Simulation summary

r2SCAN+D4 run on β-cristobalite silicon dioxide (110) surface (space group I-42d, No. 122), 7.1 Å thick layer finished: conduction band minimum below the vacuum level = 4.0 eV; vs experiment: SiO2 (amorphous): electron affinity 0.9 eV (298 K)
DFT (LDA) run on cadmium orthostannate (Cd2SnO4) (space group Pbam, No. 55), (010) slab, 14.9 Å thick layer finished: conduction band minimum below the vacuum level = 5.5 eV
HSE06@PBE run on GeSnO4 (010) surface (space group Cmmm, No. 65), 9.8 Å thick layer finished: conduction band minimum below the vacuum level = 6.1 eV
PBE+D3(BJ) run on PbCdI4 (space group P2/m), sheet, 2 layers finished: conduction band minimum below the vacuum level = 3.9 eV
r2SCAN+D3(BJ) run on CsTlClI (space group P4mm), (110) surface, 10.3 Å film finished: conduction band minimum below the vacuum level = 1.9 eV
DFT-HSE06 run on TiGeO4 (space group Cmmm), (100) surface, 9.6 Å film finished: conduction band minimum below the vacuum level = 5.9 eV
DFT-PBEsol run on AgCl, (001) film, about 11 Å thick, with K for the outermost Ag (remark: doubtful) finished: conduction band minimum below the vacuum level = 1.5 eV
PBE+D3(BJ) run on rhombohedral antimony(III) selenide (space group R-3m, No. 166), two-dimensional structure, 3 layers thick finished: conduction band minimum below the vacuum level = 4.9 eV; vs experiment: Sb2Se3 (Pnma): electron affinity 4.15 eV
PBE+D3(BJ) run on 1T-PtSe2 (space group P-3m1), sheet, 1 layer finished: conduction band minimum below the vacuum level = 4.3 eV
DFT (LDA) run on InScN2 (11-20) surface (space group P3m1, No. 156), 3.5 Å thick layer finished: conduction band minimum below the vacuum level = 2.9 eV
DFT (LDA) run on Ga2TeS, two-dimensional structure (remark: doubtful) finished: conduction band minimum below the vacuum level = 4.9 eV
DFT-r2SCAN run on Sn2TiSe6 (space group C2/m, No. 12), two-dimensional structure, 1L nanosheet finished: conduction band minimum below the vacuum level = 5.8 eV
DFT-PBE run on platinum(IV) sulfide (PtS2) (space group P-3m1, No. 164), two-dimensional structure, 1L nanosheet finished: conduction band minimum below the vacuum level = 4.3 eV
HSE06@PBE run on anatase-type SnO2 (space group I41/amd), (110) surface, 7.1 Å film finished: conduction band minimum below the vacuum level = 5.0 eV; vs experiment: SnO2 (P42/mnm): electron affinity 4.45 eV
MS2 run on GaInS2, two-dimensional structure finished: conduction band minimum below the vacuum level = 4.2 eV
DFT (LDA) run on BaAsBr (010) surface (space group Cc, No. 9), 9.8 Å thick layer (remark: doubtful: the cells may differ in a second way, such as a distortion that only some of them made, so their differences needn't come from the stated change) finished: conduction band minimum below the vacuum level = 3.6 eV
DFT-PBEsol run on AlCoO3 (10-11) surface (space group R-3, No. 148), 7.9 Å thick layer finished: conduction band minimum below the vacuum level = 5.7 eV
DFT-PBEsol run on antifluorite lithium telluride (111) surface, 11.3 Å thick layer finished: conduction band minimum below the vacuum level = 1.8 eV
RPBE run on Pb3S2Se (10-10) surface (space group P-3m1, No. 164), 11.0 Å thick layer finished: conduction band minimum below the vacuum level = 3.8 eV
rev-vdW-DF2 run on 3R-tungsten disulphide, two-dimensional structure, 1L nanosheet finished: conduction band minimum below the vacuum level = 4.0 eV
SCAN run on rock-salt SnSe (space group Fm-3m), (001) surface, 6.0 Å film finished: conduction band minimum below the vacuum level = 3.3 eV; vs experiment: SnSe (orthorhombic (GeS-type, Pnma)): electron affinity 4.03 eV ((100) face, photoemission plus optical absorption)
DFT-PBEsol run on tin(II) sulfide (SnS) (space group Pnma, No. 62), (110) slab, 7.5 Å thick layer finished: conduction band minimum below the vacuum level = 4.1 eV; vs experiment: SnS (Pnma): electron affinity 3.65 eV (single crystal, 300 K, XPS and IPES)
DFT-r2SCAN run on lutetium oxyfluoride (LuOF) (space group R-3m, No. 166), (0001) slab, 18.6 Å thick layer finished: conduction band minimum below the vacuum level = 1.7 eV
DFT-PBE run on MoWSe3Te (space group C2/m, No. 12), two-dimensional structure, 1L nanosheet (remark: doubtful) finished: conduction band minimum below the vacuum level = 3.8 eV
rVV10 run on SnGeBi4Te8 (space group C2/m, No. 12), two-dimensional structure, 1L nanosheet finished: conduction band minimum below the vacuum level = 4.5 eV
HSE06@PBE run on Re3S4Cl (space group P-1, No. 2), two-dimensional structure, 2 layers thick finished: conduction band minimum below the vacuum level = 5.0 eV
HSEsol run on PbSnSe2 (space group R-3m), (11-20) surface, 8.5 Å film finished: conduction band minimum below the vacuum level = 3.7 eV
WC run on Sc2TiSiO7 (space group Cm), (010) surface, 13.0 Å film finished: conduction band minimum below the vacuum level = 2.4 eV
optB88-vdW run on boron nitride (BN) (space group Fmm2, No. 42), two-dimensional structure, 5 layers thick finished: conduction band minimum below the vacuum level = 2.2 eV; vs experiment: BN (cubic, F-43m): electron affinity -0.3 eV
PBE+D3(BJ) run on Bi4S3Te3 (space group C2/m, No. 12), two-dimensional structure, 1L nanosheet finished: conduction band minimum below the vacuum level = 5.0 eV
DFT-PBEsol run on InSb2Se4Br, two-dimensional structure finished: conduction band minimum below the vacuum level = 4.4 eV
WC run on gamma-tellurium dioxide (010) surface, 10.2 Å thick layer finished: conduction band minimum below the vacuum level = 3.0 eV